First-principles data

[r2SCAN meta-GGA] marcasite-type CoSe₂: largest atom-resolved magnetic moment = 1.12 Bohr magnetons, net magnetization = 0.22 T, magnitude of the spin polarization at the Fermi level = 100 %, E(lowest non-FM order) − E(FM) = 68 meV per magnetic atom
[HSE06 hybrid DFT] FeO₃ in Imma (remark: the magnetic order is undecided): largest atom-resolved magnetic moment = 3.12 Bohr magnetons, net magnetization = 0.00 T, E(lowest non-FM order) − E(FM) = -25 meV per magnetic atom
[r2SCAN meta-GGA] MnSr₂OS₃ in P2₁: largest atom-resolved magnetic moment = 4.07 Bohr magnetons, net magnetization = 0.00 T, E(lowest non-FM order) − E(FM) = -69 meV per magnetic atom
[r2SCAN meta-GGA] NaAgFe₂S₄ (sodium silver iron sulfide) in I4̄: largest atom-resolved magnetic moment = 3.40 Bohr magnetons, net magnetization = 0.00 T, E(lowest non-FM order) − E(FM) = -502 meV per magnetic atom
[r2SCAN+U+rVV10] Cu₂O₄Se in Cc: largest atom-resolved magnetic moment = 0.68 Bohr magnetons, net magnetization = 0.00 T, E(lowest non-FM order) − E(FM) = -10.7 meV per magnetic atom; vs measured: Cu2O4Se (P213): ordered moment = 0.61 μB (for Cu, total ordered moment per Cu, two-sublattice ferrimagnetic model, neutron powder diffraction), net moment = 0.143 μB/atom (at 2 K, by SQUID magnetometry, on a single crystal)
[r2SCAN+U] BaFe₂O₄ (barium iron oxide) in Cc: largest atom-resolved magnetic moment = 3.99 Bohr magnetons, net magnetization = 0.00 T; vs measured: BaFe2O4 (gamma, stuffed tridymite, orthorhombic Cmc2_1, Cmc21): ordered moment = 3.74 μB (for Fe, 300 K, neutron powder diffraction)
[r2SCAN meta-GGA] Ti-Nb-Mn-In compound Ti₄Nb₂Mn₆In in R3̄m: largest atom-resolved magnetic moment = 2.97 Bohr magnetons, net magnetization = 0.13 T, magnitude of the spin polarization at the Fermi level = 17 %
[r2SCAN meta-GGA] ordered LaMn₂Ge₀.₅Si₀.₅C in Amm2: largest atom-resolved magnetic moment = 2.84 Bohr magnetons, net magnetization = 0.01 T, magnitude of the spin polarization at the Fermi level = 4 %, E(lowest non-FM order) − E(FM) = -131 meV per magnetic atom
[r2SCAN meta-GGA] Ni-Pd compound Ni₅Pd₃ in P4/mmm (remark: the magnetic order is undecided): largest atom-resolved magnetic moment = 0.89 Bohr magnetons, net magnetization = 0.53 T, magnitude of the spin polarization at the Fermi level = 69 %, E(lowest non-FM order) − E(FM) = 2 meV per magnetic atom
[r2SCAN meta-GGA] Ru₃O₄ (ruthenium oxide) in P2/m: largest atom-resolved magnetic moment = 0.77 Bohr magnetons, net magnetization = 0.02 T, magnitude of the spin polarization at the Fermi level = 1 %
[r2SCAN meta-GGA] LiMnC (lithium manganese carbide) in Pbcm: largest atom-resolved magnetic moment = 2.50 Bohr magnetons, net magnetization = 0.00 T, magnitude of the spin polarization at the Fermi level = 0.00 %, E(lowest non-FM order) − E(FM) = -56 meV per magnetic atom
[r2SCAN meta-GGA] Sr₄TaP (strontium tantalum phosphide) in P3̄m1: largest atom-resolved magnetic moment = 0.07 Bohr magnetons, net magnetization = 0.01 T, magnitude of the spin polarization at the Fermi level = 7 %
[r2SCAN+U] Cu₃Be₂O₅ (copper beryllium oxide) in C2: largest atom-resolved magnetic moment = 0.66 Bohr magnetons, net magnetization = 0.00 T, E(lowest non-FM order) − E(FM) = -2 meV per magnetic atom
[r2SCAN meta-GGA] Fe3Ni4Zn in P4/mmm: largest atom-resolved magnetic moment = 3.03 Bohr magnetons, net magnetization = 1.45 T, magnitude of the spin polarization at the Fermi level = 49 %, E(lowest non-FM order) − E(FM) = 48 meV per magnetic atom
[r2SCAN+rVV10] Ni₂Se₃ (nickel selenide) in P6₃/mmc (remark: the magnetic order is undecided): largest atom-resolved magnetic moment = 0.27 Bohr magnetons, net magnetization = 0.00 T, magnitude of the spin polarization at the Fermi level = 0.00 %, E(lowest non-FM order) − E(FM) = -0.8 meV per magnetic atom
[r2SCAN meta-GGA] Zr3Co3Ge2P in P-62m: largest atom-resolved magnetic moment = 1.32 Bohr magnetons, net magnetization = 0.00 T, magnitude of the spin polarization at the Fermi level = 0.00 %, E(lowest non-FM order) − E(FM) = -37 meV per magnetic atom
[r2SCAN meta-GGA] GdIrSi in P213 (remark: the magnetic order is undecided): largest atom-resolved magnetic moment = 7.07 Bohr magnetons, net magnetization = 0.00 T, magnitude of the spin polarization at the Fermi level = 0.00 %, E(lowest non-FM order) − E(FM) = -6 meV per magnetic atom
[r2SCAN meta-GGA] MgHfVN₃ (magnesium hafnium vanadium nitride) in P2₁/m: largest atom-resolved magnetic moment = 1.20 Bohr magnetons, net magnetization = 0.00 T, magnitude of the spin polarization at the Fermi level = 0.00 %, E(lowest non-FM order) − E(FM) = -96 meV per magnetic atom
[r2SCAN meta-GGA] Sc₂Fe₃Si₃ (scandium iron silicide) in Cmcm: largest atom-resolved magnetic moment = 2.55 Bohr magnetons, net magnetization = 0.00 T, magnitude of the spin polarization at the Fermi level = 0.00 %, E(lowest non-FM order) − E(FM) = -26 meV per magnetic atom
[r2SCAN+rVV10] Y₂NiSnSe₆ (yttrium nickel tin selenide) in P2₁/c: largest atom-resolved magnetic moment = 1.27 Bohr magnetons, net magnetization = 0.00 T, E(lowest non-FM order) − E(FM) = -19 meV per magnetic atom
[r2SCAN meta-GGA] Co₂GaGe (cobalt gallium germanide) in Fm3̄m: largest atom-resolved magnetic moment = 0.83 Bohr magnetons, net magnetization = 0.36 T, magnitude of the spin polarization at the Fermi level = 27 %, E(lowest non-FM order) − E(FM) = 50 meV per magnetic atom
[r2SCAN+rVV10] Cr₂SnSe₅ (chromium tin selenide) in C2/m: largest atom-resolved magnetic moment = 2.85 Bohr magnetons, net magnetization = 0.00 T, magnitude of the spin polarization at the Fermi level = 28 %, E(lowest non-FM order) − E(FM) = -32 meV per magnetic atom
[r2SCAN meta-GGA] Ti₅Si₂O in Pnma (remark: the magnetic order is undecided): largest atom-resolved magnetic moment = 0.54 Bohr magnetons, net magnetization = 0.00 T, magnitude of the spin polarization at the Fermi level = 0.00 %, E(lowest non-FM order) − E(FM) = -3 meV per magnetic atom
[r2SCAN+U] VBrF2 in P4/mmm: largest atom-resolved magnetic moment = 1.52 Bohr magnetons, net magnetization = 0.00 T, E(lowest non-FM order) − E(FM) = -11.5 meV per magnetic atom